DFT results

Crystal  Symmetry  Method  Volume [A^3/atom]  observed
ZrGeSi4N8  I-4  GFN1-xTB (tight binding)  11.2  -
IrSi  P2_13, #198  SevenNet-0 (machine-learned potential)  13.7  IrSi (Pnma): volume 13.99 Å³/atom (diffraction)